Formula & Symmetry & System & Theory & Volume [Å³/atom] & measured \\
\hline
cubic ScMgZn2 & Fm-3m, no. 225 & - & DFT (r2SCAN) & 17.4 & - \\
rhombohedral BaNi3P7 & R3m, no. 160 & - & DFT (r2SCAN) & 19.1 & - \\
rhombohedral germanium selenide & R-3m, no. 166 & - & r2SCAN+rVV10 & 23.8 & GeSe (Pnma): volume 22.91 Å³/atom (diffraction) \\
rhombohedral ordered AgSe0.5S0.5 & R-3m, no. 166 & - & r2SCAN+rVV10 & 19.0 & - \\
triclinic Cs2Li2SnO4 & P-1, no. 2 & - & hybrid DFT (HSE06) & 18.4 & - \\
cubic In8GeO8 & Fm-3m, no. 225 & - & DFT (PBEsol) & 17.0 & - \\
monoclinic ordered Hg0.5Cd0.5As0.5P1.5 & C2, no. 5 & - & r2SCAN+rVV10 & 22.6 & - \\
triclinic LiDy4MgHfTaO12 & P-1, no. 2 & - & r2SCAN+rVV10 & 11.8 & - \\
orthorhombic iron(III) niobate & P21212, no. 18 & - & r2SCAN+U & 11.0 & FeNbO4 (P2/c): volume 10.82 Å³/atom (diffraction) \\
cubic MnFe3Co4 & Im-3m, no. 229 & - & DFT (r2SCAN) & 11.5 & - \\
orthorhombic KTaTe3 & Pnma, no. 62 & - & DFT (r2SCAN) & 33.2 & KTaTe3 (P21/c): volume 33.06 Å³/atom (293 K, diffraction) \\
cubic NaSnS2 & Fd-3m, no. 227 & - & r2SCAN+rVV10 & 21.5 & - \\
Chevrel-phase MgMo3Se4 & P-1, no. 2 & - & DFT (r2SCAN) & 20.9 & - \\
rhombohedral ScTi2B6 & R-3m, no. 166 & - & DFT (r2SCAN) & 9.0 & - \\
rutile nickel dioxide & - & spin polarisation off & DFT (r2SCAN) & 8.7 & - \\
cubic Nb12PtGe3 & Fm-3, no. 202 & - & DFT (r2SCAN) & 17.1 & - \\